Computed values

lanthanum boride LaB6 (Pm-3m) by DFT (PBE) → density of states N(E) averaged over approximately EF ± 0.2 eV 0.126 states/eV per atom
platinum telluride PtTe, free-standing 2D crystal by r2SCAN+rVV10 → vacuum work function 4.77 eV
Sb2Te3, free-standing 2D crystal by SCAN → conduction-band effective mass 0.10 m_e
PtHf2S4Se2 (P-3m1) by GW (G0W0@PBE) → computed electronic band gap 1.16 eV
tantalum niobium carbide Ta2Nb3C5 (Immm), ε_[100] = +0.75%, uniaxial by PET-OMAD-S (machine-learned potential) → volume per atom 11.0 Å³ per atom
tungsten molybdenum oxide WMoO6 (P2_1/m), P21/m site ordering, fraction of unlike pairs = 0% by revTPSS (remark: doubtful: it includes the strain energy of another functional's geometry) → enthalpy of formation -1.85 eV/atom
HgCd2S2Se (P3m1), biaxial ε∥ = +0.8%, (0001) plane by r2SCAN meta-GGA (remark: without LO-TO splitting) → top zone-centre optical mode 279 cm⁻¹
LaZn5 (P6/mmm) by DFT (PBE) → volume per atom 18.1 Å³ per atom; vs measured: volume 18.36 Å³/atom (296 K, diffraction)
lanthanum tantalum oxide LaTaO4 (P-4m2) by DFT (PBE) → enthalpy of formation -2.87 eV/atom
ZnGeN2 (R3m), biaxial ε∥ = +1.6%, (0001) plane by DFT (PBEsol) → strain along the (0001) plane normal -0.821 %
lead cadmium selenide Pb3CdSe4 (C2/m), biaxial ε∥ = -1.5%, (100) plane by rSCAN → direction-averaged hole mass mh (harmonic mean) 0.253 m_e, strain-induced change in total energy 3.063 meV atom⁻¹, average in-plane stress (σxx + σyy)/2 (tensile > 0) -1.180 GPa
Cd2SSe (P-4m2), +3.6% [100]/[001] shear strain by GW (G0W0@PBE) → computed min. direct gap 1.514 eV
aluminum chloride AlCl3 (C2/m), biaxial ε∥ = -1.5%, (001) plane by PBE+D3(BJ) → volume per atom 21.8 Å³ per atom; vs measured: unstrained AlCl3 (C2/m): volume 22.09 Å³/atom (diffraction)
HfSnSi2O8 (Cmmm) by DFT (PBE) → mass density 6.456 g/cm3, mean NN distance 1.857 angstrom, a-axis length 6.385 angstrom, length of lattice vector b 6.538 angstrom, c-axis lattice parameter 5.932 angstrom, average nearest-neighbor distance at the 6-coordinate Hf site 2.066 angstrom
DyMgSrSbO6 (F-43m) by DFT (PBE) → density of states N(E) averaged over approximately EF ± 0.2 eV 0.615 states/eV per atom, DOS spin polarization near EF -95.34 %, maximum local spin moment 4.896 Bohr magnetons
aluminum arsenide AlAs by PBE0@PBE → computed electronic band gap 2.78 eV; vs measured: band gap 2.16 eV (approximate)